Computed values

We ran HSE on chalcopyrite silver aluminum sulfide in I-42d and found that its computed direct band gap is 3.181 eV. In experiments on it, the band gap is 3.13 eV (single crystal, room-temperature gap).
We ran RS-DDH on pyrite-type GeN2 in Pa-3 ((001) in-plane biaxial strain of +1%) and found that its computed direct band gap is 4.095 eV.
When In2Ga2P3As in Cmm2 (on the lattice of In2Ga2P3Sb) is calculated with mBJ, the computed direct band gap is 1.209 eV.
When Hg1 P2 Sr2 in I4/mmm is calculated with LAK, the computed direct band gap is 1.438 eV.
When α-calcium fluoride (uniaxially strained by -2.25% along [111]) is calculated with GW (G0W0@r2SCAN), the computed direct band gap is 11.18 eV. Measurements on unstrained CaF2 (fluorite, Fm-3m) find a smallest direct gap of 11.7 eV (single crystal, Γ15-Γ1 interband transition, above exciton peak, reflection spectra).
We ran HSE on Ba1 I1 K1 O6 Sr1 in R3 and found that its computed direct band gap is 4.024 eV.
When Cd1 Mg1 S5 Zn3 in R3m is calculated with DFT-LDA, the computed direct band gap is 1.625 eV.
We ran HSE on Ca3 Mg1 O4 in Cmmm and found that its computed direct band gap is 5.645 eV.
When Be1 Mg1 S4 Zn2 in P-42m ((100) biaxial strain, ε_∥ = -1.5%, ε_⊥ = 0) is calculated with AM05, the computed direct band gap is 3.015 eV.
When O6 P2 Pd1 in Pmna is calculated with r2SCANh, the computed direct band gap is 3.357 eV.
We ran HSE on Al1 B2 Ga2 N5 in Cm and found that its computed direct band gap is 3.808 eV.
We ran HSE on CuGaSnSe4 in I-4 and found that its computed direct band gap is 1.581 eV.
We ran HSE on HgCN2 in P21/c (-2.4% uniaxial strain along [001]) and found that its computed direct band gap is 3.367 eV.
When TiO2 in P21/c (on the lattice of HfO2) is calculated with HSE (remark: doubtful: a control may not isolate what it is meant to, or may not be quite as described), the computed direct band gap is 4.236 eV. As measured, unstrained TiO2 (anatase, I41/amd) has a smallest direct gap of 3.5 eV.
We ran PBEsol0 on tin disulfide in R-3m (uniaxial ε_[1-100] = +4.5%, ε_⊥ = 0) and found that its computed direct band gap is 2.972 eV. Measurements on unstrained SnS2 (CdI2 type, P-3m1) find a smallest direct gap of 2.88 eV (single crystal, forbidden direct transitions, optical absorption).
We ran HSE03 on Al2 In2 N3 P1 in Cm (uniaxially strained by +1.5% along [001]) and found that its computed direct band gap is 0.301 eV, its energy relative to the unstrained structure is 1.840 meV atom⁻¹ and its axial stress under uniaxial loading (tensile positive) is 2.706 GPa.
When Ga2O3 in R3m (on the lattice of Al2O3) is calculated with HSE, the computed direct band gap is 5.093 eV. In experiments on unstrained Ga2O3 (β, C2/m), the smallest direct gap is 4.9 eV (ARPES).
We ran DFT-LDA on Al3 Ga1 P2 Sb2 in P-4m2 (uniaxial ε_[001] = +2%, ε_⊥ = 0) and found that its computed direct band gap is 0.703 eV.
When Cu2 Mg1 S4 Si1 in Pmn21 is calculated with r2SCAN0, the computed direct band gap is 4.084 eV. Experimentally, Cu2 Mg1 S4 Si1 (Pmn21) has a band gap of 3.2 eV (orthorhombic).
When Cd1 Cl4 Na2 in Cmmm is calculated with r2SCANh, the computed direct band gap is 5.379 eV.
We ran HSE12s+SOC on wolframite-type scandium tantalate (uniaxially strained by -2% along [010]) and found that its computed direct band gap is 6.200 eV, its energy relative to the unstrained structure is 2.802 meV atom⁻¹ and its axial stress under uniaxial loading (tensile positive) is -3.903 GPa.
When w-BN in P63mc (-2.4% uniaxial strain along [11-20]) is calculated with HSE, the computed direct band gap is 9.805 eV. In experiments on BN (hexagonal (h-BN), P63/mmc), the smallest direct gap is 6.4 eV (film, 300 K, photocurrent spectroscopy).
We ran GGA-PBEsol on Be1 Mg2 Te3 in Cc and found that its computed direct band gap is 2.475 eV.
We ran GGA-PBEsol on NiPtAg2O4 in P2/m (+3% uniaxial strain along [010]) (remark: doubtful: the gap is so narrow that the bands may be crossed or inverted) and found that its computed direct band gap is 0.494 eV.
When Li7 O6 Ta1 in R3 (uniaxial ε_[0001] = +2.4%, ε_⊥ = 0) is calculated with AM05, the computed direct band gap is 4.627 eV.
We ran TASK on germanium selenide in Cmc21 (constrained to the SiSe lattice) and found that its computed direct band gap is 1.406 eV. Experimentally, unstrained GeSe (Pnma) has a smallest direct gap of 1.15 eV (single crystal, room-temperature absorption).
We ran evGW0@r2SCAN on Al1 B1 Ga1 P3 in P3m1 ((0001) in-plane biaxial strain of +1.5%) and found that its computed direct band gap is 1.972 eV.
We ran vdW-DF-cx on Ag1 As1 Ca1 O4 in I-4 (remark: doubtful: it relaxed to a cell whose proportions differ from the given one's by over 8%) and found that its computed direct band gap is 1.839 eV.
When Cs2NaRhI4Br2 in C2/m is calculated with GGA-PBEsol, the computed direct band gap is 1.407 eV.
We ran SCAN on I4 Li2 Pb1 in C2/m and found that its computed direct band gap is 3.095 eV.
We ran r²SCAN on Ti2Pd2GeSi in R3m and found that its computed direct band gap is 1.333 eV.
We ran CAM-B3LYP on Bi1 In4 Sb3 in P-43m (uniaxially strained by +1.6% along [001]) and found that its computed direct band gap is 1.599 eV, its energy relative to the unstrained structure is 1.571 meV atom⁻¹ and its axial stress under uniaxial loading (tensile positive) is 0.873 GPa.